Simulation summary

* Cd1 Hg1 Se2 Te2 Zn2 in Cmm2: Stillinger-Weber (force field) volume 28.0 Å³/atom
* Nb3FeCo8 in P63mc: DFT (PBE) volume 12.4 Å³/atom
* intermetallic Sc2TlBi3 in P-6m2: DFT (PBE) volume 31.1 Å³/atom
* strontium zirconium tin oxide (Sr2ZrSnO6) in I4/m: SevenNet-l3i5 (machine-learned potential) volume 14.1 Å³/atom
* nickel chloride (NiCl2) in Fm-3m, at 3 GPa: DFT-LDA volume 16.5 Å³/atom; vs measured: NiCl2 (R-3m) at ambient pressure: volume = 20.31 Å³/atom (diffraction)
* bcc Ni: DFT (PBE) volume 11.0 Å³/atom; vs measured: Ni (Fm-3m): volume = 10.94 Å³/atom (293 K, diffraction)
* intermetallic WNb in Pm-3m, at 8 GPa: DFT (PBEsol) volume 16.0 Å³/atom
* intermetallic AgCuNiSn in F-43m: PW91 volume 15.5 Å³/atom